Calculated properties

compound	space group	case	functional	result	observed
Ca2MoCu	Pmmn	-	DFT (r2SCAN)	net magnetization 0.00 μB per atom	-
CuIn3Te5	C2, #5	-	r²SCAN+rVV10	density ρ 5.85 g/cm^3; energy relative to competing phases -2 meV atom⁻¹; atomization energy per atom 3.12 eV per atom	CuIn3Te5 (sphalerite, F-43m): density 5.94 g/cm³ (experimental, not X-ray)
TaW4C5	R3m	(01-12) surface	DFT (r2SCAN)	surface energy per unit area 3.17 J/m2	-
MgSnSiO5	Pnma	-	r²SCAN+rVV10	ΔEf -2.58 eV per atom	-
LiSiB6	Cmce, #64	(010) face	DFT (r2SCAN)	surface energy per unit area 2.38 J/m2	-
rock salt rubidium fluoride	-	-	r²SCAN+rVV10	net magnetization 0.00 μB per atom	-
Lu4O5	C2/m, #12	-	DFT (r2SCAN)	calculated Eg 1.40 eV	-
ZrMn2GaGe	I4mm, #107	-	DFT (r2SCAN)	shear modulus μ 58 GPa; Young's modulus of elasticity 147 GPa	-
holmium oxide bromide (HoOBr)	P4/nmm, #129	-	r²SCAN+rVV10	shear modulus μ 31 GPa; Young's modulus of elasticity 75 GPa	-
BaY2TiO6	P2_1, #4	-	DFT (r2SCAN)	average volume per atom 13.5 A^3/atom	-
Hf3In2Ga	Cmcm, #63	-	DFT (r2SCAN)	ΔEf -0.29 eV per atom	-
Mn2VSi	Fm-3m, #225	double counting: fixed, bands: r2scan, kelvin: 600	r²SCAN+DMFT at 600 K with a fixed double counting	percentage of magnetic-ion-derived states at the poorer edge of the DMFT gap Eg, reported as 0 if Eg is zero or set by a wide band 0.00 %	-
LaMnF6	C2/c, #15	-	hybrid DFT (HSE06)	calculated Eg 4.52 eV	-
Ir2WO7	P2_1, #4	-	r²SCAN+rVV10	density ρ 10.26 g/cm^3; energy relative to competing phases 32 meV atom⁻¹; atomization energy per atom 5.85 eV per atom; electronic density of states at the Fermi level N(EF) 0.31 per eV per atom	-
Co2MnAl	Fm-3m	-	DFT (r2SCAN)	ΔEf -0.36 eV per atom	Co2MnAl (alloy, Pm-3m): formation enthalpy -110.4 kJ/mol (298 K, high-temperature direct synthesis calorimetry)
ThMn2GaGe	I4mm, #107	-	DFT (r2SCAN)	largest local moment 3.65 μ_B; magnetization 0.00 T; absolute value of the spin polarization at EF 0.00 %; ferromagnetic stabilization energy relative to the lowest competing magnetic order -62 meV per magnetic atom	-